With LDA, we obtain for cristobalite-type aluminum phosphate (I4̄, #82) a V/N of 15.1 Å³ per atom. Experimentally, AlPO4 (P3221) has a volume of 12.88 Å³/atom (298 K, diffraction).
With PBE, we obtain for In2O2Te (I4/mmm) a V/N of 18.5 Å³ per atom.
With LDA, we obtain for Al₄B₃P₇ (Cm, #8) a V/N of 16.1 Å³ per atom.
With MEAM (force field), we obtain for PtNi₂ (I4/mmm, #139) (+0.8% [110] uniaxial strain) (remark: doubtful: it relaxed to a cell whose proportions differ from the given one's by over 8%) a V/N of 12.5 Å³ per atom.